Calculated properties

Tl2BiP2S7 in C2/c by HSE06, corrected for spin-orbit coupling -> calculated min. direct gap 2.47 eV
Li2O in Fm-3m, on the r2SCAN structure by DD-r²SCANH -> calculated min. direct gap 9.36 eV
NaAsS₂ in P2₁/c, #14 by PBEsol -> ΔH_f -0.60 eV per atom
D019 Sc₃In by vdW-DF2 -> spin moment at the Sc site 0.32 μB; vs measured: ordered moment = 0.045 μB (for Sc, zero-field magnetization extrapolated to T = 0)
Mn₂Mo₃O₈ in P6₃mc, #186 by optB88-vdW -> total magnetic moment per atom 0.00 μB per atom
antifluorite sodium sulfide in Fm3̄m, #225 by HSE06 -> ΔH_f -1.16 eV per atom; vs measured: formation enthalpy = -372 kJ/mol (cubic, 298 K)
YAg in Pm3̄m, #221 by PET-OMATPES (a learned potential that was trained on r²SCAN), at its own relaxed structure and not DFT's -> cell volume per atom 23.8 Å³/atom; vs measured: volume = 23.70 Å³/atom (diffraction)
rock-salt potassium chloride by r²SCANh -> low-frequency dielectric constant 4.7; vs measured: static permittivity = 4.8 (293 K, 1 MHz to 10 GHz)
PrPt in Pnma by OFR2 -> ΔH_f -1.18 eV per atom; vs measured: PrPt (Cmcm): formation enthalpy = -206.9 kJ/mol (298 K, high temperature calorimetry)
Heusler LiPd₂Ge in Fm3̄m, #225 by PBE0 -> cell volume per atom 13.6 Å³/atom
PbAlO(BO₃) in Pnma, #62 by BEEF-vdW -> aggregate shear modulus 42.4 GPa, tensile modulus (isotropic) 105 GPa, polycrystalline Poisson's ratio ν 0.243, single-crystal elastic constant C11 64.9 GPa, single-crystal elastic constant C12 27.6 GPa, single-crystal elastic constant C13 72.2 GPa
rock-salt SmS in Fm-3m, 4f electrons in the valence by B3LYP -> incompressibility 47 GPa; vs measured: bulk modulus = 50.3 GPa
LiCu₃TiS₄ in P4̄3m, #215 by HSE06+D3 -> ΔH_f -0.93 eV per atom
tetragonal thallium monosulfide in I4/mcm, #140, cell and ions relaxed in r2SCAN+rVV10 by G0W0@r²SCAN -> calculated min. direct gap 1.83 eV; vs measured: TlS (TlS II, α-NaFeO2 type, R-3m): optical gap = 1.0 eV (298 K, high-pressure phase retained at ambient pressure, uncertainty 0.1 eV, optical absorption)
rock-salt SrO in Fm-3m, on the r2SCAN structure by G0W0@HSE06 -> calculated bandgap energy 6.07 eV; vs measured: band gap = 5.7 eV
benitoite (BaTiSi₃O₉) by r²SCAN+D4 -> ΔH_f -3.24 eV per atom